## alpha-Sn (space group Fd-3m), -3% biaxial strain in the (001) plane
MACE-MPA-0 (machine-learned potential) results
cell volume per atom: 34.9 Å³ per atom
experiment: unstrained Sn (Fd-3m): volume = 34.19 Å³/atom (diffraction)

## AgO2Rh (space group R-3m, #166)
DFT (PBEsol) results
cell volume per atom: 11.9 Å³ per atom